SrMg4Zr in P-6m2 by SevenNet-l3i5 (machine-learned potential) (remark: without LO-TO splitting) → highest-frequency Γ mode without LO–TO splitting 317 cm^-1
S2W in No. 194, ε_[11-20] = -1%, uniaxial by GFN1-xTB (tight binding) (remark: without LO-TO splitting) → highest-frequency Γ mode without LO–TO splitting 452 cm^-1 [experimental value: unstrained S2W (P63/mmc): highest zone-centre phonon 438.3 cm⁻¹ (powder, 300 K, infrared reflectance)]